{"formula": "Ca2PbBr6", "sg": "P-3m1", "xc": "HSE06 hybrid DFT", "calculated band gap [eV]": 4.1}
{"formula": "orthorhombic SnGe2SiO8", "sg": "Imm2", "case": "(100) in-plane biaxial strain of +3%", "xc": "HSE06+D3(BJ)", "calculated band gap [eV]": 3.0}
{"formula": "cubic Rb2MnF6", "case": "(111) in-plane biaxial strain of +0.8%", "xc": "DFT (PBEsol)", "calculated band gap [eV]": 2.6}
{"formula": "orthorhombic BaSrHfZrO6", "sg": "Pmmm", "xc": "HSE06 hybrid DFT", "calculated band gap [eV]": 4.9}
{"formula": "rhombohedral Na2TiMoO6", "sg": "R3", "xc": "HSEsol", "calculated band gap [eV]": 3.3}
{"formula": "hexagonal Rb3Cl2I", "sg": "P-6m2", "case": "keeping the K3Cl2I lattice", "xc": "DFT-LDA", "calculated band gap [eV]": 3.5}
{"formula": "tetragonal Pb3Zr2SnO9", "sg": "P4/mmm", "case": "at 3 GPa", "xc": "DFT (PBEsol)", "calculated band gap [eV]": 2.4}
{"formula": "rock-salt CaSe", "sg": "Fm-3m", "xc": "GW (G0W0@PBE)", "calculated band gap [eV]": 3.8, "measured": "band gap 3.85 eV"}
{"formula": "trigonal InGaAlP3", "sg": "P3m1", "case": "ε = -2.25% along [1-100], all other strain components zero", "xc": "HSE06@PBE", "calculated band gap [eV]": 1.8}
{"formula": "cubic perovskite SrSnO3", "case": "keeping the BaSnO3 lattice", "xc": "DFT-LDA", "remark": "doubtful", "calculated band gap [eV]": 1.0, "measured": "unstrained SrSnO3 (perovskite, Pnma): optical gap 4.06 eV"}
{"formula": "trigonal In6SbAs2P3", "sg": "P31m", "case": "(0001) in-plane biaxial strain of +2%", "xc": "PBEsol0", "calculated band gap [eV]": 0.5}
{"formula": "rhombohedral BaSnF4", "sg": "R-3m", "case": "keeping the SrSnF4 lattice", "xc": "DFT (PBE)", "calculated band gap [eV]": 3.6}
{"formula": "27R-SiC", "sg": "R3m", "xc": "HSE06 hybrid DFT", "calculated band gap [eV]": 3.0, "measured": "SiC (4H, P63mc): band gap 3.23 eV (indirect)"}
{"formula": "NiCu4Al2", "sg": "R3m", "xc": "DFT (PBE)", "calculated band gap [eV]": 0.0}
{"formula": "hexagonal NaAuTe", "sg": "P63/mmc", "xc": "B3LYP", "calculated band gap [eV]": 0.6}
{"formula": "tetragonal Sb2CoNiO6", "sg": "P4mm", "xc": "HSE06 hybrid DFT", "calculated band gap [eV]": 0.0}
{"formula": "monoclinic TaMoAs2Cl2", "sg": "Cm", "case": "ε = +2.4% along [001], all other strain components zero", "xc": "PBE+D3(BJ)", "calculated band gap [eV]": 0.0}
{"formula": "4H-ZnS", "sg": "P63mc", "case": "shear strain of +4.5% between the [11-20] and [1-100] directions", "xc": "HSE06@PBE", "calculated band gap [eV]": 3.3, "measured": "unstrained ZnS (4H, P63mc): band gap 3.85 eV"}
{"formula": "MgI2", "case": "free-standing 2D crystal, uniaxially strained in-plane by +1.6%, normal to a shortest lattice vector", "xc": "HSE06@PBE", "calculated band gap [eV]": 4.5}
{"formula": "Cd3ZnS3Se", "sg": "P3m1", "xc": "DFT (PBEsol)", "calculated band gap [eV]": 0.7}
{"formula": "orthorhombic SiS2", "xc": "GW (G0W0@PBE)", "calculated band gap [eV]": 4.4}
{"formula": "rocksalt LaN", "case": "(001) in-plane biaxial strain of +2%", "xc": "r2SCAN meta-GGA", "remark": "doubtful: so small a gap may close between the k-points", "calculated band gap [eV]": 0.1}
{"formula": "HfSnS2Se2", "case": "free-standing 2D crystal", "xc": "HSE06 hybrid DFT", "calculated band gap [eV]": 0.2}
{"formula": "orthorhombic La2IrAuSi2", "sg": "Imm2", "case": "ε_[100] = -3%, uniaxial", "xc": "optB88-vdW", "calculated band gap [eV]": 0.0}
{"formula": "monoclinic MgCd4ZnTe6", "sg": "Cm", "case": "(001) in-plane biaxial strain of +1%", "xc": "PBE+D3", "calculated band gap [eV]": 0.9}
{"formula": "stishovite (SiO2)", "xc": "r2SCAN meta-GGA", "calculated band gap [eV]": 6.0, "measured": "optical gap 8.75 eV (single crystal, 290 K, optical absorption threshold)"}
{"formula": "monoclinic SnGe4Se2Te3", "sg": "Cm", "xc": "HSE06 hybrid DFT", "calculated band gap [eV]": 0.2}
{"formula": "Ba2TiSnO6", "sg": "P4mm", "xc": "vdW-DF-cx", "calculated band gap [eV]": 2.2}
{"formula": "hexagonal SnGe3", "sg": "P-6m2", "case": "(0001) in-plane biaxial strain of +1%", "xc": "DFT (PBEsol)", "calculated band gap [eV]": 0.0}
{"formula": "trigonal SrCaCd4Sb4", "sg": "P-3m1", "xc": "WC", "remark": "doubtful: the gap is so narrow that the bands may be crossed or inverted", "calculated band gap [eV]": 0.0}
{"formula": "WMoS3Se", "case": "free-standing 2D crystal, +1.6% in-plane uniaxial strain perpendicular to the shortest lattice vector, other dimensions fixed", "xc": "PBE0@PBE", "calculated band gap [eV]": 2.7}
{"formula": "orthorhombic Sr2RhO2S2", "sg": "Imm2", "case": "(001) in-plane biaxial strain of +2%", "xc": "DFT (PBE)", "calculated band gap [eV]": 0.0}